Simulation summary

compound  symmetry  case  theory  result  lab value
Bi1 Ca2 Rb2 Sb1  P4mm, #99  -  DFT-r2SCAN  lattice parameter a 5.424 Å; c 8.577 Å; mass per unit volume 3.829 g cm⁻³; average nearest-neighbor distance ⟨dNN⟩ 3.377 Å; smallest first-neighbour distance of rubidium 3.759 Å; maximum distance from Rb to its first-shell neighbors 4.819 Å  -
Ag-Au compound Ag2Au  I4/mmm, #139  (001) biaxial strain, ε = +2%  DFT-r2SCAN  lattice parameter a 2.958 Å; c 11.96 Å; mass per unit volume 13.09 g cm⁻³; average nearest-neighbor distance ⟨dNN⟩ 2.888 Å; smallest first-neighbour distance of gold 2.892 Å; maximum distance from Au to its first-shell neighbors 2.958 Å  -
calcium gold phosphide (CaAu2P)  Cm, #8  -  DFT-PBEsol  lattice parameter a 9.942 Å; b lattice parameter 4.296 Å; c 4.298 Å; mass per unit volume 9.091 g cm⁻³; average nearest-neighbor distance ⟨dNN⟩ 2.520 Å; conventional unit cell angle β 112.3 degrees  -
gallium sulfide (GaS)  R3m, #160  (0001) biaxial strain, ε = +1.5%  r²SCAN+D3(BJ)  lattice parameter a 3.630 Å; c 23.02 Å; mass per unit volume 3.859 g cm⁻³; average nearest-neighbor distance ⟨dNN⟩ 2.342 Å; smallest first-neighbour distance of gallium 2.342 Å; maximum distance from Ga to its first-shell neighbors 2.435 Å  unstrained GaS (3-layer polytype, R3m): a = 3.601, c = 23.38 Å (powder, X-ray diffraction); unstrained GaS (hexagonal (lamellar), P63/mmc): density = 3.86 g/cm³
Mg3 S1 Te2  Cc, #9  (001) biaxial strain, ε = -1.5%  DFT-r2SCAN  lattice parameter a 7.462 Å; b lattice parameter 12.96 Å; c 7.606 Å; mass per unit volume 3.433 g cm⁻³; average nearest-neighbor distance ⟨dNN⟩ 2.559 Å; smallest first-neighbour distance of magnesium 2.456 Å  -
S2 Te1 Y2  P-3m1, #164  -  DFT-r2SCAN  lattice parameter a 4.477 Å; c 7.670 Å; mass per unit volume 4.609 g cm⁻³; average nearest-neighbor distance ⟨dNN⟩ 2.813 Å  -
RuTe2  Pa-3  at 2 GPa  DFT-r2SCAN  lattice parameter a 6.405 Å; mass per unit volume 9.004 g cm⁻³; average nearest-neighbor distance ⟨dNN⟩ 2.652 Å; smallest first-neighbour distance of tellurium 2.652 Å; maximum distance from Te to its first-shell neighbors 2.815 Å; dilatation ΔV/V -1.587 %  RuTe2 (C2 (pyrite type), Pa-3) at ambient pressure: a = 6.37 Å (diffraction); RuTe2 (pyrite, Pa-3) at ambient pressure: density = 9.066 g/cm³
Pt7Ag  Fm-3m  -  DFT-r2SCAN  lattice parameter a 7.902 Å; mass per unit volume 19.83 g cm⁻³; average nearest-neighbor distance ⟨dNN⟩ 2.794 Å  -
FrLiHgS2  I-4m2  -  DFT-r2SCAN  lattice parameter a 4.297 Å; c 14.48 Å; mass per unit volume 6.143 g cm⁻³; average nearest-neighbor distance ⟨dNN⟩ 2.814 Å; smallest first-neighbour distance of mercury 2.581 Å; maximum distance from Hg to its first-shell neighbors 2.581 Å  -
CuAlSe2  P3m1  -  DFT-r2SCAN  lattice parameter a 3.947 Å; c 6.486 Å; mass per unit volume 4.714 g cm⁻³; average nearest-neighbor distance ⟨dNN⟩ 2.364 Å; average distance from Se to its 4 nearest neighbors 2.428 Å  CuAlSe2 (chalcopyrite, I-42d): density = 4.7 g/cm³
orthorhombic Sb2Se3  Pnma  -3% biaxial strain in the (010) plane  HSE06+D3  lattice parameter a 11.70 Å; b lattice parameter 4.017 Å; c 11.21 Å; mass per unit volume 6.061 g cm⁻³; average nearest-neighbor distance ⟨dNN⟩ 2.635 Å; smallest first-neighbour distance of selenium 2.588 Å  Sb2Se3 (Pnma): a = 11.781, b = 3.977, c = 11.631 Å (powder X-ray diffraction, on the paper's own axes); unstrained Sb2Se3 (Pnma): density = 5.848 g/cm³
platinum telluride (PtTe5)  Cmmm, #65  at 1.5 GPa  r²SCAN+rVV10  lattice parameter a 3.989 Å; b lattice parameter 14.37 Å; c 5.963 Å; mass per unit volume 8.095 g cm⁻³; average nearest-neighbor distance ⟨dNN⟩ 2.840 Å; smallest first-neighbour distance of tellurium 2.680 Å  -